Task: estimate the r2SCAN result for Ti6PtZn in Pm-3.
Answer: net spin moment 0.00 μB/atom

Q: What does the RPA on the spins' coupling (on r2SCAN+U's orbitals) give for monoclinic Li4Fe3Cr3Sb2O16 in Cm?
A: The FM stabilisation energy in the random-phase approximation (RPA) is -33 meV per magnetic atom.

Task: estimate the r2SCAN result for Mn5Al2B2 in Cmce.
Answer: net spin moment 0.00 μB/atom

Task: estimate the r2SCAN result for tetragonal HfTiN2 in P4/mmm.
Answer: formation energy per atom -1.89 eV atom⁻¹

Task: estimate the r2SCAN+U result for MgCdFe4O8 in R3m.
Answer: largest atom-resolved magnetic moment 3.95 μ_B, volume magnetization μ0M 0.74 T and energy gain of the FM state over the most stable alternative spin configuration -111 meV per magnetic atom

Q: What does r2SCAN give for monoclinic MgPt2Si2 in C2/m?
A: The bulk modulus B is 147 GPa.

Task: estimate the r2SCAN result for cubic Ti6InSb in Pm-3.
Answer: mass density 5.96 g/cc, decomposition energy ΔEd (compound minus competing phases) 1 meV per atom, cohesive energy per atom 4.45 eV atom⁻¹ and N(EF) 0.67 per eV per atom

Q: What does r2SCAN+U+rVV10 give for orthorhombic Ba2CuF6 in Cmce?
A: The formation energy per atom is -3.48 eV atom⁻¹.

Q: What does the RPA on formation and cohesion (on r2SCAN's orbitals) give for hexagonal SrHg5 in P6/mmm?
A: The E_f (RPA) is -0.247 eV atom⁻¹ and the atomisation energy per atom within the random phase approximation (RPA) is 0.83 eV atom⁻¹.

Task: estimate the r2SCAN result for CaFeO3 in Pnma.
Answer: mass density 4.53 g/cc and N(EF) 0.06 per eV per atom

Q: What does r2SCAN give for rhombohedral Zr2FeCo3 in R-3m?
A: The largest atom-resolved magnetic moment is 2.63 μ_B, the volume magnetization μ0M is 0.71 T, the modulus of the electron spin polarization P(EF) is 7 % and the energy gain of the FM state over the most stable alternative spin configuration is 21 meV per magnetic atom.

Task: estimate the the RPA on the volume (on PBEsol's orbitals) result for tetragonal KNa(OH)2 in I4/mcm.
Answer: RPA equilibrium volume 11.93 Å3/atom

Q: What does r2SCAN+rVV10 give for the (110) surface of MgAgBi in F-43m?
A: The work function Φ is 4.13 eV.

Task: estimate the r2SCAN result for Ga2GeSe in I-42d.
Answer: formation energy per atom -0.35 eV atom⁻¹

Measurements on Co2Zn11 (I-43m) find a volume of 13.86 Å³/atom (296 K, diffraction).
Q: What does r2SCAN give for Co2Zn11 in I-43m?
A: The volume per atom is 13.3 Å3/atom.

Task: estimate the HSE06 with spin-orbit coupling result for LaSnBi in Cmcm.
Answer: calculated band gap 0.00 eV

Task: estimate the r2SCAN result for hexagonal KZnP in P6_3/mmc.
Answer: shear modulus μ 30 GPa and Young's modulus E 73 GPa

Task: estimate the r2SCAN result for orthorhombic NaGaZrO4 in Pmc2_1.
Answer: mass density 5.23 g/cc, decomposition energy ΔEd (compound minus competing phases) 93 meV per atom and cohesive energy per atom 5.68 eV atom⁻¹

Q: What does the RPA on a reaction (on r2SCAN's orbitals) give for hexagonal Zr7Ni3 in P6_3mc?
A: The exothermicity of H2 uptake (RPA) is 1.86 eV per molecule.

Task: estimate the r2SCAN result for MnCo2Ga3 in P4/mmm.
Answer: volume per atom 12.4 Å3/atom

Q: What does diffusion Monte Carlo on cohesion (with LDA's fixed nodes) give for Ca2ZrSi4O12 in P21/m?
A: The E_coh (DMC) is 6.61 eV atom⁻¹.

Q: What does PBEsol give for a (113)-oriented tetragonal MnPd3Zn12 surface in P4/mmm?
A: The surface energy per unit area is 1.25 J/m².

Q: What does r2SCAN give for PtSi3P2 in P1?
A: The mass density is 5.51 g/cc, the decomposition energy ΔEd (compound minus competing phases) is -61 meV per atom and the cohesive energy per atom is 4.87 eV atom⁻¹.

Q: What does r2SCAN give for cubic Y12Co6Ge in Im-3?
A: The formation energy per atom is -0.16 eV atom⁻¹.